First-principles data

formula & space group & system & theory & remark & result & experiment \\
\hline
(010)-oriented InAl2PAs2 surface & Cm & 6.1 Å thin film & HSE06@PBE & - & conduction band minimum below the vacuum level 4.7 eV & - \\
magnesium aluminum oxide & R3m & Hg_Al defect (4-fold site), 1/8 substitution & GGA-PBEsol & doubtful & substitutional energy 7.8 eV & - \\
ScGaAl2N4 & Pmm2 & - & PBE0 & - & calculated largest E_g near the Fermi energy 3.618 eV; calculated HOMO-LUMO energy gap ΔE_HL 3.618 eV & - \\
Na6TlBi & R-3m & neutral Tl vacancy, 32-atom cell & GGA-PBEsol & - & electronic DOS in a window of about ±0.4 eV centered on the Fermi energy 0.348 states/eV per atom & - \\
tantala & C2/m & - & GGA-PBE & - & static ε_r 17 & Ta2O5 (phase not stated): static permittivity = 27 (293 K) \\
(110)-oriented InGaN2 surface & I-42d & 3.4 Å thin film & GGA-PBE & - & conduction band minimum below the vacuum level 4.1 eV & - \\
CsRb3Cl2Br2 & I4/mmm & - & PBE+D3 & - & cell volume per atom 43 Å³ per atom & - \\
yttrium trifluoride & Pm-3m & - & GGA-PBE & - & a 4.376 Å & - \\
PdNiGe & P4/nmm & neutral Va_Ni defect, 24-atom cell, chemical potentials of the pure elements & PET-OMat-S (machine-learned potential) & - & E_form 1.0 eV & - \\
Pd5TlAs & P4/mmm & neutral Tl_Pd defect (12-fold site), 28-atom cell, chemical potentials of the pure elements & GGA-PBE & doubtful: it includes the strain energy of another functional's geometry & E_form 1.9 eV & - \\
In6PAs5 & P1 & neutral Va_In defect (site 6 of 6), 24-atom cell, chemical potentials of the pure elements & LDA & doubtful: it includes the strain energy of another functional's geometry & E_form 3.8 eV & - \\
WPCl & - & 2D sheet & LDA & doubtful & conduction band minimum below the vacuum level 5.8 eV & - \\
Ba3SrSc2Nb2O12 & P4mm & - & GGA-PBE & - & heat of formation -3.1 eV atom⁻¹ & - \\
calcite (calcium carbonate) & - & - & MACE-MPA-0 (machine-learned potential) & - & heat of formation -2.5 eV atom⁻¹ & formation enthalpy = -1206.9 kJ/mol (limestone (calcite), 298.15 K) \\
Pb3ZrTi2O9 & P4mm & N_O defect (site 6 of 6), 1/18 substitution & r²SCAN & - & substitutional energy 5.2 eV & - \\
MgZn3Si4N8 & P1 & - & PBE+D3(BJ) & - & cell volume per atom 10 Å³ per atom & - \\
In5GaP6 & Pm & - & PBEsol+D3(BJ) & doubtful: it includes the strain energy of another functional's geometry & heat of formation -0.2 eV atom⁻¹ & - \\
Al2GaB3N6 & Cm & - & GGA-PBEsol & - & mean bond length at the Ga site for 4-fold coordination 1.873 Å; mean bond length at the Al site for 4-fold coordination 1.825 Å & - \\
Pd4Ni2Ge3 & Amm2 & - & optB88-vdW & - & cell volume per atom 15 Å³ per atom & - \\
ilmenite sodium bismuthate(V) & - & - & GGA-PBEsol & - & density 6.403 g/cc; mean distance to the closest neighbouring atom 2.157 Å; a 5.606 Å; lattice parameter c 16.01 Å; mean bond length at the Na site for 6-fold coordination 2.456 Å & density = 6.5 g/cm³ (given as relative density), a = 5.56, c = 16.02 Å (diffraction) \\
SnGe2Te3 & Cm & Bi_Sn defect, 1/4 substitution & r²SCAN & - & substitutional energy 0.8 eV & - \\
YAl3N4 & Cmmm & - & GGA-PBE & - & heat of formation -1.1 eV atom⁻¹ & - \\
AgCuF4 & P21/c & 2D sheet, 1-layer & PBE+D3(BJ) & - & cleavage energy E_cl 0.5 J m-2 & - \\
(001)-oriented α-Sr2CrO4 surface & I4/mmm & 12.7 Å thin film & GGA-PBE & - & electron work function 2.7 eV & - \\
NbW2S6 & Cm & 2D sheet, layer count 2 & LDA & - & electronic DOS in a window of about ±0.2 eV centered on the Fermi energy 0.366 states/eV per atom & - \\
Sr2ZrTiO6 & I4/m & (100) surface, 8.5 Å film & r²SCAN & - & γ_surf 1.2 J m-2 & - \\
InSb3SeTe5 & Pm & sheet, 1 layer & PBE+D3(BJ) & - & cleavage energy E_cl 0.5 J m-2 & - \\
(110)-oriented PtNi3 surface & C2/m & 8.8 Å thin film & PET-OMat-S (machine-learned potential) & - & γ_surf 2.2 J m-2 & - \\
Sn2Si3C2Ge3 & P1 & In_Sn defect (site 1 of 2), 1/6 substitution & AM05 & - & electronic DOS in a window of about ±0.4 eV centered on the Fermi energy 0.110 states/eV per atom & - \\
Cd3Hg3Se2STe3 & Cm & - & GGA-PBE & - & heat of formation -0.4 eV atom⁻¹ & - \\
(100)-oriented Sc3In2AlN6 surface & C2/m & 6.8 Å thin film & GGA-PBE & - & mean distance to the closest neighbouring atom 2.158 Å; extent of the slab's atomic coordinates along the surface normal 4.476 Å; minimum interatomic distance 2.080 Å & - \\
MgCd2S2Se & P3m1 & - & SCAN & - & calculated largest E_g near the Fermi energy 1.492 eV; calculated HOMO-LUMO energy gap ΔE_HL 1.492 eV & - \\